Experiment gives BeO (P63mc) a band gap of 10.6 eV. Calculations on wurtzite beryllia (P6₃mc) (at the r2SCAN geometry) with G0W0 from PBE yield a computed smallest direct gap of 10.78 eV. Calculations on ReCl₃ (rhenium(III) chloride) (R3̄m) with PBE0 (remark: it relaxed far from the starting structure) yield a computed smallest direct gap of 2.57 eV. As measured, InKSe2 (C2/c) has an optical gap of 2.71 eV (at an unstated temperature, from a Tauc plot of absorption, on a film). Calculations on InKSe₂ (C2/c) with r2SCANh yield a computed smallest direct gap of 2.64 eV. With HLE17, we obtain for CdNa₂S₄Sn (C2) (cell and ions relaxed in r2SCAN+rVV10) a computed smallest direct gap of 2.58 eV. When CsIO3 (R3m) is measured, the band gap is 4.2 eV (powder). Calculations on CsIO₃ (cesium iodate) (R3m) (at the r2SCAN geometry) with G0W0 from PBE yield a computed smallest direct gap of 5.23 eV. As measured, BaCu2GeS4 (P3121) has a band gap of 2.47 eV (powder). With B3LYP, we obtain for BaCu₂GeS₄ (P3₁21) (at the r2SCAN geometry) a computed smallest direct gap of 2.65 eV. When Ba2GdInSe5 (Cmc21) is measured, the band gap is 2.24 eV (diffuse reflectance). Calculations on Ba₂GdInSe₅ (Cmc2₁) with hybrid DFT (HSE06) yield a computed smallest direct gap of 2.08 eV. With vdW-DF2, we obtain for S₁₁Ta₂Tl₄ (P1̄) a computed smallest direct gap of 1.56 eV. In experiments on PtS (P42/mmc), the optical gap is 0.8 eV (tetragonal, B17, polycrystal). With r2SCANh, we obtain for PtS (platinum monosulfide) (P4₂/mmc) a computed smallest direct gap of 1.56 eV. Experimentally, IO7Sb5 (P21/c) has an optical gap of 3.3 eV (2MC, single crystal, 298 K, optical absorption edge). Calculations on IO₇Sb₅ (P2₁/c) (cell and ions relaxed in r2SCAN+rVV10) with HISS yield a computed smallest direct gap of 3.93 eV. With DFT-PBEsol, we obtain for Ge₃NaP₃ (Pmc2₁) a computed smallest direct gap of 1.36 eV. With DFT (r2SCAN), we obtain for Hg₂SO₄ (mercurous sulphate) (P2/c) a computed smallest direct gap of 3.10 eV. As measured, SbO2 (Pna21) has a band gap of 3.26 eV (powder, UV-vis absorption at room temperature). With HSEsol, we obtain for SbO₂ (antimony(III,V) oxide) (Pna2₁) a computed smallest direct gap of 3.44 eV. Calculations on RDP (RDP) (I4̄2d) with hybrid DFT (HSE06) yield a computed smallest direct gap of 7.20 eV. With PBE0, we obtain for LiBaB9O15 (R-3c) (on the r2SCAN structure) a computed smallest direct gap of 8.20 eV. Calculations on NbI₅ (niobium pentaiodide) (P1̄) (cell and ions relaxed in r2SCAN+rVV10) with B3LYP (remark: it relaxed far from the starting structure) yield a computed smallest direct gap of 1.79 eV. Experiment gives Ba2InTe5Y (Cmc21) a band gap of 1.36 eV (powder, diffuse reflectance). With optB86b-vdW, we obtain for Ba₂InTe₅Y (Cmc2₁) a computed smallest direct gap of 0.63 eV. Experiment gives BaSnO3 (Pm-3m) a smallest direct gap of 3.57 eV (cubic perovskite, single crystal, 300 K, STEM-EELS). With G0W0 from HSE06, we obtain for cubic barium tin oxide (Pm3̄m) (at the r2SCAN geometry) a computed smallest direct gap of 3.86 eV. Calculations on K₂SiO₃ (potassium metasilicate) (P2₁/c) with rVV10 yield a computed smallest direct gap of 3.61 eV. In the lab, Cl7Nb3Se5 (P21/m) shows a band gap of 1.49 eV (monoclinic, 300 K). Calculations on Cl₇Nb₃Se₅ (P2₁/m) (cell and ions relaxed in r2SCAN+rVV10) with G0W0 from r2SCAN yield a computed smallest direct gap of 2.30 eV. As measured, GaTe (C2/m) has a band gap of 1.66 eV (layered, 300 K). Calculations on monoclinic gallium(II) telluride (cell and ions relaxed in r2SCAN+rVV10) with G0W0 from r2SCAN, plus r2SCAN's shift by spin-orbit coupling yield a computed smallest direct gap of 1.90 eV. When Tl2TeI6 (P21/c) is measured, the optical gap is 1.47 eV (optical). With r2SCAN+rVV10, we obtain for Tl2TeI6 (P21/c) a computed smallest direct gap of 1.78 eV. Calculations on orthorhombic barium iodide (Pnma) with hybrid DFT (HSE06) yield a computed smallest direct gap of 4.43 eV. Calculations on BSb (F-43m) with vdW-DF-cx yield a computed smallest direct gap of 2.57 eV. When AgNbO3 (Pbcm) is measured, the band gap is 2.8 eV (polycrystal, UV-vis absorption). With HISS, we obtain for orthorhombic silver niobium oxide (Pbcm) (at the r2SCAN geometry) a computed smallest direct gap of 3.89 eV. With vdW-DF-cx, we obtain for titanite-type CaO₅Si₂ a computed smallest direct gap of 5.25 eV. With HSE06 with spin-orbit coupling, we obtain for orthorhombic cesium lead tribromide (Pnma) (cell and ions relaxed in r2SCAN+rVV10) a computed smallest direct gap of 1.50 eV. With SCAN, we obtain for tetragonal Na3SbS4 (P-421c) a computed smallest direct gap of 2.30 eV. Calculations on BFe₂O₁₂P₃ (P6₃/m) with r2SCAN0 yield a computed smallest direct gap of 5.69 eV. Calculations on CsLaO₁₂P₄ (P2₁) with r2SCAN+D3 yield a computed smallest direct gap of 6.13 eV. With r2SCAN+D4, we obtain for Ba2GdInTe5 (Cmc21) a computed smallest direct gap of 1.09 eV. With r2SCAN0, we obtain for anglesite (lead sulphate) a computed smallest direct gap of 7.05 eV.